{"formula": "lacunar spinel GaNb4S8", "xc": "r²SCANh", "formation energy [eV/atom]": -1.22}
{"formula": "Pd2TiIn", "sg": "Fm-3m", "xc": "HSE06", "formation energy [eV/atom]": -0.70}
{"formula": "FeGa3", "sg": "P42/mnm", "xc": "BEEF-vdW", "formation energy [eV/atom]": -0.17, "measured": "formation enthalpy = -99.2 kJ/mol (powder, 298 K, direct synthesis calorimetry)"}
{"formula": "Rh3Th7", "sg": "P63mc", "xc": "revTPSS", "formation energy [eV/atom]": -0.51, "measured": "formation enthalpy = -757.3 kJ/mol (hexagonal, 298 K)"}
{"formula": "B6Yb", "sg": "Pm-3m", "xc": "r²SCANh", "formation energy [eV/atom]": -0.49}
{"formula": "CaZn2", "sg": "Imma", "xc": "HSE06", "formation energy [eV/atom]": -0.26, "measured": "formation enthalpy = -22.5 kcal/mol, or -0.325 eV/atom (298 K)"}
{"formula": "orthorhombic BaBr2", "xc": "r2SCAN", "formation energy [eV/atom]": -2.55, "measured": "formation enthalpy = -180.38 kcal/mol (298 K)"}
{"formula": "I4STl6", "sg": "P4/mnc", "xc": "PBEsol", "formation energy [eV/atom]": -0.52, "measured": "formation enthalpy = -595.1 kJ/mol (298 K, EMF)"}
{"formula": "Tl2Te3", "sg": "Cc", "xc": "rVV10", "formation energy [eV/atom]": -0.14, "measured": "Tl2Te3 (C2/c): formation enthalpy = -90.2 kJ/mol (at 298 K, by electromotive force measurements)"}
{"formula": "θ-CuAl2", "sg": "I4/mcm", "xc": "PBE+D3", "formation energy [eV/atom]": -0.14, "measured": "formation enthalpy = -9.75 kcal/mol (298 K)"}
{"formula": "GaPd2Zr", "sg": "Fm-3m", "xc": "PBE+D3", "formation energy [eV/atom]": -0.75}
{"formula": "BaO11V6", "sg": "P63/mmc", "xc": "r²SCAN+D3", "formation energy [eV/atom]": -2.79}